Zn2Mn2AsSb (P4mm) was studied in PET-OMat-S (machine-learned potential), where its Voigt–Reuss–Hill shear modulus equals 24.22 GPa, its isotropic Young's modulus in the Voigt–Reuss–Hill (VRH) scheme equals 49.66 GPa, its elastic constant C11 equals 27.35 GPa, its elastic constant C12 equals 14.96 GPa, its elastic constant C13 equals 6.87 GPa and its elastic constant C33 equals 45.78 GPa.

Within rev-vdW-DF2, Na2SnHfO4 (Cm) is found to have an average nearest-neighbor distance at the 4-coordinate Na site of 2.256 Å.

Within GGA-PBE, A15 Ti₃Pt is found to have a N(E) within ~0.2 eV of EF of 1.248 states/eV per atom.

Al₄N₃As (Amm2, No. 38) was studied in PBE+SOC, where its N(E) within ~0.2 eV of EF equals 0.098 states/eV per atom.

In experiments on BaTiO3 (Pm-3m), the band gap is 3.41 eV (thermal gap from high-temperature equilibrium conductivity (above 600 C), conductivity minimum vs PO2). cubic perovskite barium titanate was studied in HSE, where its calculated smallest direct gap equals 3.171 eV.

Within MACE-MPA-0 (machine-learned potential), CuGaBSe4 (I-4) is found to have a bulk elastic modulus of 42 GPa.

Within GW (G0W0@PBE), CsNaCl2 (R-3m) is found to have a calculated band gap Eg of 7.18 eV.

Al₅InN₆ (P31m, No. 157) was studied in RPBE, where its average volume per atom equals 11.6 Å3/atom.

Mn₃AlC (Pm3̄m, No. 221) was studied in revPBE, where its enthalpy of formation equals -0.22 eV/atom.

Within GGA-PBEsol, ZrW₃Si₈ (Amm2, No. 38) (on the lattice of ZrTi3Si8) is found to have a calculated band gap Eg of 0.00 eV.

TiSiO₄ (titanium orthosilicate) (Cmmm, No. 65) (+1% uniaxial strain along [001]) was studied in GGA-PBE, where its lattice constant a equals 6.268 Å, its length of lattice vector b equals 6.348 Å, its c-axis length equals 2.833 Å, its ρ_calc equals 4.123 g/cc, its average nearest-neighbor distance ⟨dNN⟩ equals 1.842 Å and its shortest Si nearest-neighbour distance equals 1.819 Å.

An atomically thin sheet of MoSSe (+2% biaxial strain in its plane) was studied in GGA-PBEsol, where its lowest optical phonon frequency at Γ (imaginary shown as negative) equals 124.7 cm^-1.

Within GGA-PBE, half-Heusler ScPdSb (remark: doubtful: the gap is so narrow that the bands may be inverted) is found to have a reciprocal of the direction-averaged inverse hole effective mass of 0.293 mₑ.

Within PBEsol0, RbGeBrI2 (Cm) is found to have a calculated smallest direct gap of 1.939 eV.

ordered CdSe₀.₅Te₀.₅ (P3m1, No. 156) was studied in LDA (remark: doubtful: it includes the strain energy of another functional's geometry), where its enthalpy of formation equals -0.38 eV/atom.

Within HSE06@PBE, Mg5ZnO6 (P31m) (+2% biaxial strain in the (10-10) plane) is found to have a calculated band gap Eg of 4.66 eV.

chalcopyrite MgSnAs2 (I-42d) was studied in r2SCAN+D3(BJ), where its reciprocal of the direction-averaged inverse hole effective mass equals 0.195 mₑ, its Voigt–Reuss–Hill shear modulus equals 25.13 GPa, its isotropic Young's modulus in the Voigt–Reuss–Hill (VRH) scheme equals 65.62 GPa, its elastic constant C11 equals 77.58 GPa and its elastic constant C12 equals 45.01 GPa.

An atomically thin sheet of FeCl₂ (ferrous chloride) was studied in r2SCAN+rVV10, where its net spin moment equals 1.33 μB per atom.

ordered Hf₀.₅Zr₀.₅N (P3̄m1, No. 164) (P-3m1 order with 38% unlike pairs) was studied in PET-OMat-S (machine-learned potential), where its Voigt–Reuss–Hill shear modulus equals 141.0 GPa, its isotropic Young's modulus in the Voigt–Reuss–Hill (VRH) scheme equals 353.0 GPa, its maximum zone-centre vibrational frequency of the computational cell equals 625.3 cm^-1, its total-energy difference E − E(ordered P3m1) equals 0.073 meV per atom, its Poisson's ratio (Voigt–Reuss–Hill average) equals 0.251 and its polycrystalline P-wave velocity equals 6.403 km/s.

Within r²SCAN, ordered Ta₀.₅Nb₀.₅P (R3̄m, No. 166) (remark: doubtful) is found to have a ⟨vF⟩ of 6.170 10⁵ m/s.

AuGaTe2 (I4/mcm) was studied in GGA-PBE, where its N(E) within ~0.4 eV of EF equals 0.282 states/eV per atom.

Within PW91, CdMg₂Sb₂ (P3̄m1, No. 164) is found to have an elastic constant C33 of 66.76 GPa, an elastic constant C44 of 5.02 GPa, a Poisson's ratio (Voigt–Reuss–Hill average) of 0.435, a polycrystalline P-wave velocity of 3.191 km/s, a S-wave velocity of the polycrystalline material of 1.079 km/s and a Debye temperature ΘD from the average sound velocity of 120.7 K.

Within GGA-PBE, LiCuF₂ (P4/mmm, No. 123) is found to have an average volume per atom of 11.1 Å3/atom.

Measurements on FeAs (Pnma) find a = 5.442, b = 3.373, c = 6.028 Å (orthorhombic MnP-type, 300 K, Pnma setting, diffraction, on the paper's own axes) and a density of 7.85 g/cm³ (orthorhombic). MnP-type FeAs (Pnma) was studied in GGA-PBE, where its lattice constant a equals 5.468 Å, its length of lattice vector b equals 3.275 Å, its c-axis length equals 6.045 Å, its ρ_calc equals 8.024 g/cc, its average nearest-neighbor distance ⟨dNN⟩ equals 2.336 Å and its shortest As nearest-neighbour distance equals 2.336 Å.

Within PBE+D3(BJ), ZrMoS₄ (P6̄m2, No. 187) (-0.8% biaxial strain in the (0001) plane) is found to have an E_strain of 1.756 meV per atom and an average in-plane stress (tensile positive) of -1.859 GPa.

GeSi2N4 (Pm) (at 10 GPa) was studied in GFN1-xTB (tight binding), where its calculated band gap Eg equals 4.00 eV.

Within rev-vdW-DF2, NiPdGeSi (Pm, No. 6) is found to have a calculated band gap Eg of 0.00 eV.

Within RPBE, Ga₃NPAs (P3m1, No. 156) is found to have a N(E) within ~0.2 eV of EF of 0.087 states/eV per atom.

Within PET-MAD-S 1.6 (machine-learned potential), ZrAg (P4/mmm, No. 123) is found to have a bulk elastic modulus of 105 GPa.

Within GGA-PBE, an atomically thin sheet of CoSb₂Se₄ is found to have an average nearest-neighbor distance ⟨dNN⟩ of 2.663 Å, a thickness excluding van der Waals radii of 9.615 Å, a lattice constant a of 3.893 Å and an average nearest-neighbor distance at the 3-coordinate Se site of 2.646 Å.

ordered InSb₀.₅As₀.₅ (Cm, No. 8) (R3m order) was studied in GGA-PBEsol, where its lattice constant a equals 7.723 Å, its length of lattice vector b equals 13.38 Å, its c-axis length equals 7.737 Å, its ρ_calc equals 5.635 g/cc and its average nearest-neighbor distance ⟨dNN⟩ equals 2.685 Å.

Within GGA-PBE, NbRuB (P-62m) is found to have a N(E) within ~0.2 eV of EF of 0.647 states/eV per atom.